According to GGA-PBE, vacancy-ordered double perovskite K2TiCl6 (space group Fm-3m) has a density of 2.240 g/cm³, a mean distance to the nearest neighbour of 2.622 Å, a lattice constant a of 10.02 Å and a mean distance from the K site to its 12 nearest neighbours of 3.544 Å. Experimentally, it has a density of 2.4 g/cm³ (298 K) and a = 9.792 Å (diffraction).
According to PET-OMat-S (machine-learned potential), Co7Cu3 (space group Amm2) (+2% uniaxial strain along [010]) has a volume of 11 Å³/atom.
At the DFT-LDA level, MnPS3 (space group No. 12) ((001) biaxial strain, ε = +1.5%) shows a largest spin moment on one atom of 4.176 μB. Measurements on unstrained MnPS3 (monoclinic layered, antiferromagnetic, C2/m) find an ordered moment of 4.43 μB (for Mn, neutron powder diffraction).
At the r2SCAN+rVV10 level, RuNi (space group No. 123) (+1.5% [001]/[100] shear strain) shows a density of states within about 0.2 eV of the Fermi level of 1.204 states/eV per atom, a mean Fermi velocity of 4.122 10⁵ m/s, an energy relative to the unstrained cell of 1.621 meV/atom and a shear stress of 2.909 GPa.
According to GGA-PBE, a two-dimensional crystal of PbSeO3 (in-plane strain: -1.5%, biaxial) has a hole mass (harmonic mean over directions) of 2.354 m_e.
According to GGA-PBEsol, Zr3CN2 (space group P-3m1) has a volume of 12 Å³/atom.
According to GFN1-xTB (tight binding), Ru6Ir (space group No. 164) ((10-10) biaxial strain, ε = +0.8%) has an energy relative to the unstrained cell of 2.913 meV/atom and a mean in-plane stress, positive in tension of 3.501 GPa.
According to GGA-PBEsol, Ba (space group No. 191) has a density of states within about 0.4 eV of the Fermi level of 1.652 states/eV per atom and an energy relative to the bcc structure of 171.6 meV/atom.
According to LDA (VWN), SbTe (space group No. 225) has a density of states within about 0.2 eV of the Fermi level of 0.664 states/eV per atom and a mean Fermi velocity of 13.39 10⁵ m/s.
According to SevenNet-0 (machine-learned potential), IrLi3N (space group No. 221) has a volume of 12 Å³/atom.
According to GGA-PBE, Sn4SSe3 (space group No. 47) has a volume of 27 Å³/atom.
At the GGA-PBEsol level, FeGeSi (space group Ima2) (+5.4% shear strain between [001] and [100]) shows a magnetic moment of 0.4 μB/atom.
At the GGA-PBEsol level, Nd2ZnTiO6 (space group No. 123) (at a pressure of 15 GPa) (remark: doubtful: the cells may be in different spin or electronic states, so their differences needn't come from the stated change) shows a density of states within about 0.2 eV of the Fermi level of 0.610 states/eV per atom, a spin polarisation near the Fermi level of 92.86 % and a largest spin moment on one atom of 2.954 μB.
At the PET-OMat-S+D3(BJ) (machine-learned potential) level, ZnSnO2 (space group No. 99) (at a pressure of 2 GPa) shows a lowest optical phonon at the zone centre (negative if imaginary) of 145.6 cm⁻¹.
According to EAM (force field), FePtNi2 (space group No. 166) has a bulk modulus of 162 GPa.
At the PET-OMAD-S+D3(BJ) (machine-learned potential) level, Mo4S3Se2Te3 (space group Pm) (+3% biaxial strain in the (001) plane) shows a volume of 20 Å³/atom.
According to HSE06@PBE, Zn4GeSiO8 (space group No. 82) has a calculated smallest direct gap of 4.333 eV.
According to r2SCAN+rVV10, WReSe4 (space group No. 11) has a density of states within about 0.4 eV of the Fermi level of 0.289 states/eV per atom.
According to GGA-PBEsol, NbP (space group No. 109) (+3% uniaxial deformation along [001], cell otherwise fixed) has an energy relative to the unstrained cell of 10.14 meV/atom and a uniaxial stress, positive in tension of 7.346 GPa.
At the PET-OMAD-S (machine-learned potential) level, Ge3Si3N8 (space group C2) shows a lowest optical phonon at the zone centre (negative if imaginary) of 176.9 cm⁻¹.
At the PET-OMAD-S+D3(BJ) (machine-learned potential) level, Ta2O5 (space group No. 25) (biaxially strained by -3% in the (001) plane, cell otherwise fixed) shows an energy relative to the unstrained cell of 33.10 meV/atom and a mean in-plane stress, positive in tension of -15.23 GPa.
At the PET-MAD-S 1.6 (machine-learned potential) level, In5P4Sb (space group No. 44) shows a volume of 27 Å³/atom.
At the GGA-PBEsol level, Mo2Re2ZnAl (space group No. 8) shows a formation energy of 0.0 eV/atom.
At the GLLB-SC level, a two-dimensional crystal of WMoTe4 shows a calculated smallest direct gap of 1.663 eV.